ordered Zr0.5Ti0.5SnSe4 (P2/m, no. 10) | PBE+D3(BJ) | mean atomic volume 24.3 Å^3/atom
CaCl2 (Fm-3m, no. 225), +2.25% shear strain between [110] and [001] | PBEsol | calculated E_gap 4.71 eV [experiment: unstrained CaCl2 (Pnnm): band gap = 10.5 eV (single crystal, XPS and quantum yield)]
delta2-MoN, -2% uniaxial strain along [1-100] | LDA | mean atomic volume 9.6 Å^3/atom [experiment: unstrained MoN (P63mc): volume = 10.01 Å³/atom (diffraction)]
ordered Hf0.75Ti0.25O2 (I-42m, no. 121), at 8 GPa | PBEsol | mean atomic volume 10.4 Å^3/atom
Sn2NbSc (Pmn21, no. 31) | PET-OMat-S (machine-learned potential) | enthalpy of formation -0.20 eV atom⁻¹
rhombohedral TiBaO3 (R3m, no. 160), +1.6% biaxial strain in the (10-10) plane | PBE | cell length c 7.212 Å | density 5.605 g/cm^3 | avg. NN distance rNN 2.053 Å | shortest bond length from O to its first coordination sphere 1.843 Å | longest center-to-vertex distance in the O coordination polyhedron 1.930 Å | εzz (z normal to the (10-10) plane) -1.097 % [experiment: unstrained TiBaO3 (rhombohedral, R3m): a = 5.656, c = 6.951 Å (hexagonal axes); unstrained TiBaO3 (tetragonal, P4mm): density = 6.06 g/cm³ (single crystal, 299 K)]
ZrAl2SrO6 (P4/mmm, no. 123) | MACE-MPA-0 (machine-learned potential) | lowest optical phonon frequency at Γ (imaginary shown as negative) -210.9 cm⁻¹
ordered Sn0.5Ge0.5O2 (Cmmm, no. 65), +1% biaxial strain in the (001) plane | HSE06@PBE | calculated smallest direct gap 2.248 eV
CdPbSSe (R3m, no. 160), +2% biaxial strain in the (11-20) plane | PET-OMAD-S (machine-learned potential) | total energy per atom referenced to zero strain 5.071 meV atom⁻¹ | mean in-plane normal stress in the tension-positive convention 1.646 GPa
PbSrHf2O6 (P4/mmm) | PBEsol | mean atomic volume 13.8 Å^3/atom
YbNaSe2 (R-3m, no. 166) | HSEsol (remark: 4f levels left out) | calculated smallest direct gap 3.851 eV
LiBiV4O12 (P-1) | r2SCAN | hole conductivity effective mass (directional harmonic mean) 1.048 m₀
ordered Ge0.5Si2Sn0.5C2 (P3m1, no. 156), +1% biaxial strain in the (10-10) plane | GFN1-xTB (tight binding) | mean atomic volume 13.8 Å^3/atom
hexagonal Ge2Sb2Te5, -0.8% biaxial strain in the (0001) plane | rVV10 | total energy per atom referenced to zero strain 0.953 meV atom⁻¹ | mean in-plane normal stress in the tension-positive convention -0.614 GPa
ordered InP0.5As0.5 (R3m, no. 160) | GFN1-xTB (tight binding) | C44 14.94 GPa | νH 0.362 | calculated Vickers hardness (empirical relation) 2.739 GPa | polycrystalline P-wave velocity 4.053 km/s | speed of sound (shear waves, polycrystal) 1.884 km/s | elastic Debye temperature θD 209.9 K
Si (Ia-3) | spline MEAM (force field) | G_Hill 108.0 GPa | E_VRH 277.1 GPa | energy relative to the diamond cubic phase 75.50 meV atom⁻¹ | νH 0.283 | calculated Vickers hardness (empirical relation) 16.31 GPa | polycrystalline P-wave velocity 11.42 km/s [experiment: Si (Fd-3m): shear modulus = 64.1 GPa, Young's modulus = 179 GPa (single crystal, 298 K, whisker), longitudinal speed of sound = 8.43 km/s (approximate, anisotropic); Si (amorphous): Poisson's ratio = 0.22 (298 K); Si (cubic, Fd-3m): Knoop hardness = 1150 kgf/mm² (298 K)]
Ni3Ti4P8 (P-4m2, no. 115) | PBE | cell length a 3.483 Å | cell length c 16.89 Å | density 4.985 g/cm^3 | avg. NN distance rNN 2.384 Å | shortest bond length from Ni to its first coordination sphere 2.175 Å | longest center-to-vertex distance in the Ni coordination polyhedron 2.463 Å
ordered Sn0.25Si0.5Ge0.25O2 (C2, no. 5) | PBE | calculated E_gap 3.48 eV
ZrNbGe2 (Immm) | PET-MAD-S 1.6 (machine-learned potential) | mean atomic volume 18.0 Å^3/atom
rock-salt HfC (Fm-3m), -3% uniaxial strain along [001], other dimensions held | PBE | avg. NN distance rNN 2.259 Å | shortest bond length from C to its first coordination sphere 2.259 Å | longest center-to-vertex distance in the C coordination polyhedron 2.328 Å
IrLiCs2C6N6 (Fm-3m, no. 225), +3.6% biaxial strain in the (001) plane | LDA | mean atomic volume 19.0 Å^3/atom [experiment: unstrained IrLiCs2C6N6 (Fm-3m): volume = 19.25 Å³/atom (diffraction)]
Be (P63/mmc, no. 194), +1.6% biaxial strain in the (0001) plane | AM05 | mean atomic volume 8.0 Å^3/atom [experiment: unstrained Be (P63/mmc): volume = 8.11 Å³/atom (diffraction)]
GeSi2O6 (C2, no. 5) | PBEsol | enthalpy of formation -2.45 eV atom⁻¹
hexagonal ReB2 | PBEsol | D(E) averaged from about 0.2 eV below to about 0.2 eV above EF 0.212 states/eV per atom